GaAl2P3 [Imm2, no. 44]
functional: PET-MAD-S 1.6 (machine-learned potential)
remark: without LO-TO splitting
highest-frequency Γ mode without LO–TO splitting: 438 cm⁻¹

3C-silicon carbide [F-43m, no. 216], +0.5% biaxial strain in the (111) plane
functional: Tersoff (force field)
remark: without LO-TO splitting
highest-frequency Γ mode without LO–TO splitting: 985 cm⁻¹
experimental value: unstrained SiC (3C (zinc blende), F-43m): highest zone-centre phonon 797.5 cm⁻¹ (292 K, FTIR reflectance)

HgZn4S3Se2 [R3m, no. 160]
functional: PET-MAD-S 1.6+D3(BJ) (machine-learned potential)
remark: without LO-TO splitting
highest-frequency Γ mode without LO–TO splitting: 336 cm⁻¹

brookite (titanium dioxide)
functional: rigid-ion Morse (force field)
remark: without LO-TO splitting
highest-frequency Γ mode without LO–TO splitting: 863 cm⁻¹
experimental value: TiO2 (rutile, P42/mnm): highest zone-centre phonon 826 cm⁻¹ (Raman)

SiGe [Pmma, no. 51], -3% biaxial strain in the (010) plane, other dimensions held
functional: PET-OMAD-S (machine-learned potential)
remark: without LO-TO splitting
highest-frequency Γ mode without LO–TO splitting: 521 cm⁻¹
experimental value: Si0.5Ge0.5 (diamond-type random alloy, Fd-3m): highest zone-centre phonon 490 cm⁻¹ (film, 300 K, Raman scattering)

CSiO4 [F-43m, no. 216]
functional: SevenNet-0+D3(BJ) (machine-learned potential)
remark: without LO-TO splitting
highest-frequency Γ mode without LO–TO splitting: 1289 cm⁻¹

fluorite-type titanium hydride, -2.25% biaxial strain in the (110) plane
functional: PET-OMat-S (machine-learned potential)
remark: without LO-TO splitting
highest-frequency Γ mode without LO–TO splitting: 1315 cm⁻¹

Ba2NbSnO6 [P4/mmm, no. 123]
functional: MACE-MPA-0 (machine-learned potential)
remark: without LO-TO splitting
highest-frequency Γ mode without LO–TO splitting: 497 cm⁻¹

WC-type molybdenum phosphide
functional: PET-MAD-S 1.6 (machine-learned potential)
remark: without LO-TO splitting
highest-frequency Γ mode without LO–TO splitting: 369 cm⁻¹
experimental value: highest zone-centre phonon 409 cm⁻¹ (single crystal, Raman at room temperature)

B1 calcium selenide
functional: GGA-PBE
remark: without LO-TO splitting
highest-frequency Γ mode without LO–TO splitting: 170 cm⁻¹
experimental value: highest zone-centre phonon 168 cm⁻¹ (single crystal, infrared reflection)

β-AlNi
functional: PET-MAD-S 1.6 (machine-learned potential)
remark: without LO-TO splitting
highest-frequency Γ mode without LO–TO splitting: 303 cm⁻¹

RhIrAl2 [P4/mmm, no. 123], on the lattice of RhCoAl2
functional: r²SCAN
remark: without LO-TO splitting
highest-frequency Γ mode without LO–TO splitting: 488 cm⁻¹

Li4CS6O [P31m, no. 157]
functional: MACE-MPA-0 (machine-learned potential)
remark: without LO-TO splitting
highest-frequency Γ mode without LO–TO splitting: 856 cm⁻¹

gamma-silicon nitride [Fd-3m, no. 227]
functional: r²SCAN
remark: without LO-TO splitting
highest-frequency Γ mode without LO–TO splitting: 981 cm⁻¹
experimental value: Si3N4 (P63/m): highest zone-centre phonon 1047 cm⁻¹ (Raman)

Ag3Cu3Sn2 [Pmm2, no. 25]
functional: MACE-MPA-0 (machine-learned potential)
remark: without LO-TO splitting
highest-frequency Γ mode without LO–TO splitting: 165 cm⁻¹

Al2AsSb [P3m1, no. 156], on the lattice of Ga2AsSb
functional: SevenNet-0 (machine-learned potential)
remark: without LO-TO splitting
highest-frequency Γ mode without LO–TO splitting: 310 cm⁻¹

lithium metathioborate [I-42d, no. 122]
functional: PET-OMat-S+D3(BJ) (machine-learned potential)
remark: without LO-TO splitting
highest-frequency Γ mode without LO–TO splitting: 697 cm⁻¹

MoSSe, free-standing 2D crystal, +1% biaxial strain in its plane
functional: GGA-PBEsol
remark: without LO-TO splitting
highest-frequency Γ mode without LO–TO splitting: 438 cm⁻¹

BaAl2 [Fd-3m, no. 227]
functional: PET-OMat-S (machine-learned potential)
remark: without LO-TO splitting
highest-frequency Γ mode without LO–TO splitting: 205 cm⁻¹

rock-salt lanthanum arsenide
functional: DFT-LDA
remark: without LO-TO splitting
highest-frequency Γ mode without LO–TO splitting: 134 cm⁻¹

Co5Pt3SiGe3 [P3m1, no. 156]
functional: MACE-MPA-0 (machine-learned potential)
remark: without LO-TO splitting
highest-frequency Γ mode without LO–TO splitting: 315 cm⁻¹

Li2ZrMoO6 [R3, no. 146]
functional: CHGNet 0.3.0 (machine-learned potential)
remark: without LO-TO splitting
highest-frequency Γ mode without LO–TO splitting: 709 cm⁻¹

Al5P3As2 [I-4m2, no. 119]
functional: PBEsol+D3(BJ)
remark: without LO-TO splitting
highest-frequency Γ mode without LO–TO splitting: 466 cm⁻¹

B2 PdAl [Pm-3m, no. 221], -0.5% biaxial strain in the (110) plane
functional: GGA-PBE
remark: without LO-TO splitting
highest-frequency Γ mode without LO–TO splitting: 233 cm⁻¹